* Co1 Ge1 Pt3 Si3 in Pm, -2% biaxial strain in the (010) plane: vdW-DF-cx average volume per atom 14.4 Å³ per atom
* ordered Mg₀.₇₅Cd₀.₂₅O in Pm3̄m, +2% biaxial strain in the (110) plane: PBEsol calculated lowest direct bandgap 2.686 eV
* Ag3Al3AuSb in Pmm2: PBE density of electronic states g(E) within roughly 0.2 eV on either side of the Fermi level 0.338 states/eV per atom
* Cr4 Li3 O8 in R3̄m: PBE+U net spin moment 0.73 Bohr magnetons per atom
* CaMnSi in P4/nmm: PBEsol average volume per atom 19.2 Å³ per atom; vs measured: volume = 20.81 Å³/atom (diffraction)
* ordered Ge₀.₇₅Si₀.₂₅ in P3̄m1, +2% biaxial strain in the (11-20) plane, other dimensions held: PET-OMAD-S (machine-learned potential) (remark: without LO-TO splitting) top zone-centre optical mode 372 cm⁻¹
* Hf2Ta3NbC6 in Pm, -3% biaxial strain in the (001) plane: PBEsol average volume per atom 10.9 Å³ per atom
* ZrNbZn2 in Amm2: PBE average volume per atom 17.8 Å³ per atom
* Ba3 N1 in P6₃/mcm, +1% uniaxial strain along [0001], other dimensions held: PBE avg. NN distance rNN 2.745 angstrom, shortest Ba–neighbor distance in the first coordination shell 2.745 angstrom, distance from barium to the furthest atom in its first coordination sphere 2.745 angstrom
* AgCuAl in P3m1, at 9 GPa: LDA average volume per atom 13.3 Å³ per atom
* Al1 Ga4 N2 Sb3 in R3m: r²SCAN density of electronic states g(E) within roughly 0.2 eV on either side of the Fermi level 0.263 states/eV per atom
* hexagonal Ge2Sb2Te5 in P-3m1: rVV10 lattice parameter along the a axis 4.351 angstrom, c-axis length 17.34 angstrom, density ρ 5.998 g/cm^3, avg. NN distance rNN 3.047 angstrom; vs measured: a = 4.225, c = 17.239 Å (hexagonal), density = 6.35 g/cm³ (trigonal, single crystal, X-ray density)